{"formula": "YCrF6", "sg": "Fm-3m", "xc": "HSE06", "theoretical smallest direct gap [eV]": 5.81}
{"formula": "La2Pt4Zn3Al", "sg": "P-4m2", "xc": "r²SCAN", "interband part of Im ε(ω) at a photon energy of 3 eV": 10, "interband part of Im ε(ω) at a photon energy of 5 eV": 6.0}
{"formula": "Ca2Mg2In2N", "sg": "I4_1/amd", "xc": "r²SCAN", "unscreened plasma energy of the conduction electrons [eV]": 3.39, "minimum unscreened ħω_p over polarizations [eV]": 2.35, "ħω of the lowest plasmon [eV]": 8.01, "solar absorptance of an opaque sample [%]": 48, "visible light transmission (VLT) through a 10 nm film [%]": 22, "hyperbolic bandwidth [eV]": 0.00}
{"formula": "Y2V3O9", "sg": "P2_1", "xc": "r²SCAN+U", "electron effective mass along the c axis [m0]": 3.1, "effective electron mass in the b direction [m0]": 27}
{"formula": "Ca2HfWO6", "sg": "P2_1/c", "xc": "r²SCAN+U", "magnitude of the Hf quadrupole coupling constant [MHz]": 1061, "highest pure quadrupole resonance frequency of hafnium [MHz]": 220, "zz component of the W electric-field-gradient tensor in its principal axis system [×10²¹ V/m²]": -23.3, "η of the EFG at W": 0.21}
{"formula": "Sr2IBrF2", "sg": "P4mm", "xc": "r²SCAN+rVV10", "hole effective mass in the ab plane [m0]": 1.1}
{"formula": "Ti3Ni4", "sg": "R-3", "xc": "r²SCAN", "elastic shear modulus [GPa]": 40.2, "tensile modulus [GPa]": 112, "lateral contraction ratio ν": 0.40, "volumetric mass density [g/cm3]": 6.99, "bulk modulus (K) [GPa]": 181, "AU": 1.4}
{"formula": "CsLiThBr6", "sg": "P-31c", "xc": "r²SCAN+rVV10", "bromine 4p band centre (filled states only, valence band top at zero) [eV]": -0.91}
{"formula": "As2TeSe2", "sg": "R3m", "xc": "HSE06", "theoretical smallest direct gap [eV]": 0.93, "theoretical E_gap with SO coupling [eV]": 0.70, "theoretical minimum direct band gap with spin-orbit coupling [eV]": 0.76, "experiment": "As2TeSe2 (amorphous): optical gap 1.01 eV (optical absorption edge)"}
{"formula": "CaMgIn", "sg": "I4/mmm", "xc": "r²SCAN", "zz component of the Ca electric-field-gradient tensor in its principal axis system [×10²¹ V/m²]": -0.24, "η of the EFG at Ca": 0.00, "magnitude of the Ca quadrupole coupling constant [MHz]": 0.238, "highest pure quadrupole resonance frequency of calcium [MHz]": 0.051, "zz component of the Mg electric-field-gradient tensor in its principal axis system [×10²¹ V/m²]": 0.89, "η of the EFG at Mg": 0.47}
{"formula": "NaCuSnO3", "sg": "Pnma", "xc": "r²SCAN", "volume per atom [Å3/atom]": 13.6}
{"formula": "NaZnFe2(PO4)3", "sg": "P2_12_12_1", "xc": "r²SCAN+U", "electron occupation of the 2p subshell per oxygen atom": 5.1, "oxygen 2p band centre (filled states only, valence band top at zero) [eV]": -2.83}
{"formula": "ordered NbSI0.5Cl0.5", "sg": "Imm2", "xc": "r²SCAN", "distance between the nearest niobium and sulfur atoms [angstrom]": 2.39, "distance between the nearest niobium and chlorine atoms [angstrom]": 2.71, "distance between the nearest niobium and iodine atoms [angstrom]": 2.99}
{"formula": "PbMgCr2O8", "sg": "P-3m1", "xc": "r²SCAN", "energy above the ground-state hull [meV atom⁻¹]": 24, "E_coh per atom [eV/atom]": 4.85, "volumetric mass density [g/cm3]": 4.40, "formation energy per atom including spin-orbit coupling [eV/atom]": -1.966}
{"formula": "slawsonite (SrAl2Si2O8)", "xc": "r²SCAN", "volume per atom [Å3/atom]": 13.4}
{"formula": "Sr2NpS4", "sg": "Pbam", "xc": "r²SCAN+rVV10 shifted to the HSE06 gap", "refractive index n (λ → ∞)": 2.23, "high-frequency relative permittivity": 4.95, "index of refraction n for 589 nm light": 2.34, "zero-frequency electronic birefringence Δn(0)": 0.087, "birefringence at a wavelength of 589 nm": 0.128, "direct absorption onset at α = 1 μm⁻¹ [eV]": 2.65}
{"formula": "ZrSi2-type HfSi2", "xc": "r²SCAN", "average Bader volume of Hf [Å3]": 13.4, "average Bader volume of Si [Å3]": 17.6}
{"formula": "Y3Ru2Sn7", "sg": "Cmmm", "xc": "r²SCAN", "distance between the nearest ruthenium and tin atoms [angstrom]": 2.53, "distance between the nearest yttrium and tin atoms [angstrom]": 3.24}
{"formula": "V5Mo2Rh", "sg": "I4/mmm", "xc": "r²SCAN", "B0 [GPa]": 234}
{"formula": "tavorite-type Fe(SO4)F", "sg": "P-1", "xc": "r²SCAN+U", "ΔHf [eV/atom]": -1.81}
{"formula": "CuIn2S4", "sg": "Imma", "xc": "r²SCAN", "volume per atom [Å3/atom]": 21.4}
{"formula": "CsPbTmBr6", "sg": "P312", "xc": "r²SCAN+rVV10", "volume per atom [Å3/atom]": 41.1}
{"formula": "Ra2LaPtO6", "sg": "Fm-3m", "xc": "r²SCAN", "highest pure quadrupole resonance frequency of oxygen [MHz]": 1.73}
{"formula": "Fe2As", "sg": "P4/nmm", "xc": "r²SCAN", "logarithmic derivative of the magnetic moment with respect to volume": 0.60, "bulk modulus (K) [GPa]": 107, "experiment": "bulk modulus 168.6 GPa (high-pressure synchrotron X-ray diffraction)"}